Computed values

Compound  Symmetry  Case  Theory  Volume [Å³ per atom]  lab value
Al3As2Sb  P3m1  -1% biaxial strain in the (0001) plane  r²SCAN+D3(BJ)  24.3  -
BST50  #225  -  PBEsol  12.2  -
SnSi$_2$  #119  +1.6% (110) biaxial strain  LDA  24.3  -
La$_2$NiMnS$_6$  #225  5 GPa  PBEsol  17.6  -
NaSnN  #186  -1% [0001] uniaxial strain  PBEsol  17.2  unstrained NaSnN (P63mc): volume = 17.44 Å³/atom (220 K, diffraction)
InVTe$_3$  #156  -  PBE+D3(BJ)  29.4  -
PdNi  #187  -0.75% (10$\bar{1}$0) biaxial strain  MEAM (force field)  13.1  -
Co$_3$Au$_3$Sn$_2$  #38  -  PBEsol  16.1  -